DFT results

ILaS$_4$Sc$_2$ (P4/mmm) (-1% uniaxial deformation along [100]) was studied in PET-OMAD-S (machine-learned potential), where its strain energy equals 0.408 meV per atom and its uniaxial stress (+ tensile, − compressive) equals -0.400 GPa.

Within r²SCAN+D3(BJ), Al$_3$La$_3$N$_2$O$_6$ (Cm) is found to have a calculated band gap of 2.93 eV.

Within PBE+U, AgGdO$_4$Si (Pnma) is found to have a formation energy from the elements of -2.88 eV/atom.

BaSrO2 (R-3m) (-4.5% biaxial strain in the (0001) plane) was studied in DFT (PBE), where its calculated band gap equals 2.38 eV.

FeNiPdPt (Cmmm) (under biaxial strain of +1.5% in the (001) plane, other dimensions fixed) was studied in EAM (force field), where its strain energy equals 7.502 meV per atom and its mean in-plane normal stress in the tension-positive convention equals 6.037 GPa.

When CuInO2 (R-3m) is measured, the volume is 13.60 Å³/atom (diffraction). Within PBE+D3(BJ), CuInO2 (P4mm) is found to have a mean atomic volume of 12.3 A^3/atom.

Within MACE-MPA-0 (machine-learned potential), Ba$_2$NbO$_6$Ti (P4/mmm) is found to have an isotropic shear modulus μ (Hill approximation) of 87.57 GPa, an E$_{VRH}$ of 221.8 GPa, a Poisson's ratio ν$_H$ in the Hill approximation of 0.266, a speed of sound (longitudinal, polycrystalline) of 6.680 km/s, a v$_t$ (polycrystal) of 3.771 km/s and a Debye temperature (elastic) of 520.8 K.

SnO$_2$ (tin dioxide) (P4$_2$/nmc) was studied in PET-OMAD-S+D3(BJ) (machine-learned potential) (remark: doubtful: the cell is unstable against strain in DFT), where its C11 equals 271.8 GPa, its C12 equals 253.0 GPa, its C13 equals 78.59 GPa, its C33 equals 211.6 GPa and its C44 equals -14.98 GPa.

Within rVV10, MoSe$_8$Sn$_3$ (P-6m2) is found to have a ρ$_{calc}$ of 6.027 g/cc, an average nearest-neighbor distance of 2.772 angstrom, a lattice parameter a of 3.759 angstrom, a c-axis length of 24.40 angstrom and a ⟨d⟩ from the Sn site to its 6 NNs of 2.807 angstrom.

Ca$_2$F$_6$Mg$_2$O (Pmmn) (+1% (001) biaxial strain) was studied in DFT (PBEsol), where its strain energy equals 0.830 meV per atom and its mean in-plane normal stress in the tension-positive convention equals 1.533 GPa.

Heusler GeMnNi$_2$ was studied in PW91, where its total magnetic moment per atom equals 0.97 μB/atom.

Within rev-vdW-DF2, ordered Mo$_{0.5}$W$_{0.5}$S$_2$ (P-3m1) (using the MoWSe$_4$ cell parameters) is found to have an average nearest-neighbor distance of 2.447 angstrom and a ⟨d⟩ from the S site to its 3 NNs of 2.447 angstrom.

ordered Sn$_{0.2}$Ge$_{0.8}$S$_{0.2}$Te$_{0.8}$ (R3m) was studied in rev-vdW-DF2, where its CBM effective mass equals 0.28 mₑ.

GeSn4 (R-3m) was studied in TPSS (remark: doubtful: it includes the strain energy of another functional's geometry), where its formation energy from the elements equals 0.03 eV/atom.

Within DFT (LDA), Br$_2$I$_2$SnSr (R3m) is found to have a CBM effective mass of 0.36 mₑ.

When unstrained Tl3AsSe3 (R3m) is measured, the band gap is 1.3 eV. Within WC, Tl$_3$AsSe$_3$ (thallium arsenic selenide) (R3m) (-1% (10-10) biaxial strain) is found to have a calculated band gap of 0.39 eV.